First-principles data

compound; symmetry; case; experiment; theory; remark; result
Ba2TiSe4; I4/mmm; (100) surface, 4.9 Å film; -; PET-OMat-S (machine-learned potential); -; surface energy σ 0.23 J m-2
potassium iron ruthenium sulfide K2FeRuS6; R3m; -; -; PBEsol; -; ΔHf -0.61 eV/atom
Ni-Ag-Pd-Sn compound Ni4AgPdSn8; C2/m; -; -; SG4; -; D(E) averaged from about 0.4 eV below to about 0.4 eV above EF 0.371 states/eV per atom
Fe (elemental iron); Fm-3m; (111)-oriented surface, film 9.8 angstroms in thickness; -; HSE06; doubtful; largest local magnetic moment (spin contribution) 3.040 μB
Ti2In3Al3; Pmmm; -; -; r²SCAN; -; D(E) averaged from about 0.4 eV below to about 0.4 eV above EF 0.577 states/eV per atom
Nb-Pt compound NbPt2; Immm; -; a = 2.801, b = 3.951, c = 8.459 Å (diffraction, on the paper's own axes); r²SCAN; -; "lattice parameter a 2.806 Å; b 3.971 Å; unit cell dimension c 8.519 Å"
sodium vanadium bromide Na3VBr6; C2; (100)-oriented surface, film 13.4 angstroms in thickness; -; HSE06; doubtful: this k-mesh is coarse for a metal; electron affinity χ 4.97 eV
Ru-Rh compound RuRh2; P-3m1; (11-20)-oriented surface, film 5.3 angstroms in thickness; -; BLYP; doubtful: it includes the strain energy of another functional's geometry; surface energy σ 1.98 J m-2
Ag5In; R3m; Sn substituting for In, 1 in 4; -; OFR2; doubtful; D(E) averaged from about 0.4 eV below to about 0.4 eV above EF 0.258 states/eV per atom
rock salt zirconium(III) nitride; -; (001)-oriented surface, film 9.1 angstroms in thickness; ZrN (Fm-3m): work function = 3.9 eV; r²SCAN; -; WF 1.97 eV
Ta-Rh-Al compound TaRhAl2; P4/mmm; -; -; PBEsol; -; "stiffness matrix element C33 229.6 GPa; stiffness matrix element C44 131.1 GPa; Poisson's ratio from the Hill-averaged bulk and shear moduli 0.285; polycrystalline P-wave velocity 5.674 km s⁻¹; transverse elastic wave velocity in the polycrystal 3.112 km s⁻¹; Debye temperature derived from elastic moduli 421.5 K"
Pd-Au-Sn compound Pd2Au3Sn2; C2/m; (110)-oriented surface, film 9.8 angstroms in thickness; -; vdW-DF3-opt2; -; WF 4.72 eV
strontium aluminum tin oxide Sr3Al2SnO9; P-3m1; -; -; r²SCAN; -; ΔHf -2.71 eV/atom
Ni-Cu-Al compound NiCu5Al4; Cm; neutral point defect V_{Al} (next to 2 Al, 8 Cu and 1 Ni), 30-atom simulation cell; -; LDA; -; D(E) averaged from about 0.4 eV below to about 0.4 eV above EF 0.342 states/eV per atom
scandium nickel phosphide ScNiP; Pnma; (001)-oriented surface, film 7.0 angstroms in thickness; -; TASK; -; WF 2.11 eV
CoPtCu2; P4mm; (110) surface, 7.5 Å film; -; HISS; -; "D(E) averaged from about 0.2 eV below to about 0.2 eV above EF 0.275 states/eV per atom; spin polarization P close to the Fermi level -24.30 %; largest local magnetic moment (spin contribution) 2.447 μB"
CoAl2; P4/mmm; -; -; optB88-vdW; -; D(E) averaged from about 0.4 eV below to about 0.4 eV above EF 0.446 states/eV per atom
In2TiO3; Pnma; (100) surface, 17.9 Å film; -; HLE17; -; ionisation energy 5.35 eV
Au8Ga2Sb; C2/m; (110) surface, 3.7 Å film; -; HSE06; -; calculated bandgap 0.00 eV
Ni2La2GeSi; P-6m2; point defect Co_{Ni} (next to 3 Ge), 1/8 substitution; -; PBEsol; -; energy of substitution 0.54 eV
lead cadmium mercury selenide PbCd2Hg2Se5; P1; neutral point defect V_{Hg} (site 2 of 2), 30-atom simulation cell; -; HSE06; -; "calculated max. energy gap near EF 1.222 eV; calculated gap between the highest occupied and lowest unoccupied levels 0.307 eV"
platinum palladium boride Pt2PdB; Cmcm; (100)-oriented surface, film 8.4 angstroms in thickness; -; HSE12s; doubtful: it includes the strain energy of another functional's geometry; surface energy σ 1.62 J m-2
Mn8N; Fm-3m; (111) surface, 16.5 Å film; -; PBEsol; doubtful; "D(E) averaged from about 0.2 eV below to about 0.2 eV above EF 0.873 states/eV per atom; spin polarization P close to the Fermi level -27.88 %; largest local magnetic moment (spin contribution) 2.765 μB"
magnesium cadmium telluride Mg2Cd3Te5; R3m; (11-20)-oriented surface, film 6.9 angstroms in thickness; Cd0.6Mg0.4Te (alloy, F-43m): band gap = 2.35 eV (film, 5 K); HSE06; -; calculated bandgap 2.58 eV